Simulation summary

NbS (niobium monosulfide) [P-6m2] | PBEsol | average volume per atom: 15.2 Å3/atom [measured: volume = 15.55 Å³/atom (diffraction)]
double perovskite Ca2MnReO6 | r2SCAN+U | average volume per atom: 11.9 Å3/atom
O3 Pt1 Zn1 [R-3] | r²SCAN | average volume per atom: 10.9 Å3/atom
Ga5 Rh3 Y2 [Ibam] | r²SCAN | average volume per atom: 17.6 Å3/atom
As1 P1 Sn1 Zn1 [I2_12_12_1] | r²SCAN | average volume per atom: 23.9 Å3/atom
α-Al4SiC4 | HSE06 | average volume per atom: 11.2 Å3/atom [measured: volume = 11.20 Å³/atom (298 K, diffraction)]
Cu1 Sb1 [P6_3/mmc] | r2SCAN+rVV10 | average volume per atom: 19.0 Å3/atom
C4 Nb5 Zr1 [C2/m] | r²SCAN | average volume per atom: 13.5 Å3/atom
Ag1 O6 Sb1 Te1 [P-31c] | r²SCAN | average volume per atom: 13.8 Å3/atom
Ba4 Cu2 O9 Sc2 [Fmmm] | r2SCAN+U | average volume per atom: 16.1 Å3/atom
Hf2 O6 Ti1 [Pbcn] | r²SCAN | average volume per atom: 11.4 Å3/atom
Co4 Zn1 [I4/m] | r²SCAN | average volume per atom: 11.2 Å3/atom
Cd2 Hg1 Te3 [Cc] | r2SCAN+rVV10 | average volume per atom: 34.6 Å3/atom
Bi2 Se5 Sr2 [P-3m1] | vdW-DF-cx | average volume per atom: 29.1 Å3/atom
Bi2 Sc3 Se1 [P-3m1] | r²SCAN | average volume per atom: 24.7 Å3/atom
Si [Ia-3] | r²SCAN | average volume per atom: 18.3 Å3/atom [measured: volume = 18.26 Å³/atom (diffraction)]